Computed values

| crystal | symmetry | functional | result | experiment |
|---|---|---|---|---|
| In4Se3S | Pmn2_1 | HSE06 | calculated direct band gap 1.71 eV; calculated band gap including spin-orbit coupling 1.20 eV | - |
| CsFePaO5 | C2/c | HSE06 | calculated direct band gap 1.69 eV; calculated band gap including spin-orbit coupling 1.52 eV | - |
| Li7N2H | R-3m | HSE06 | calculated direct band gap 2.43 eV; calculated band gap including spin-orbit coupling 1.66 eV | - |
| Li2CuUSe4 | P2/m | HSE06 | calculated direct band gap 0.41 eV | - |
| Na6ZnO4 | P63mc | HSE06 | calculated direct band gap 3.17 eV; calculated band gap including spin-orbit coupling 3.17 eV | - |
| HgCrMoF6 | P-31c | r2SCAN+U | calculated direct band gap 2.27 eV; calculated band gap including spin-orbit coupling 2.28 eV | - |
| Ga4SnSe7 | Pc | r2SCAN+rVV10 | calculated direct band gap 2.21 eV; calculated band gap including spin-orbit coupling 2.12 eV | band gap = 2.55 eV |
| Ba2ZnBiAs | P21/m | HSE06 | calculated direct band gap 0.73 eV; calculated band gap including spin-orbit coupling 0.54 eV; calculated smallest same-k valence-to-conduction gap with SOC 0.54 eV | - |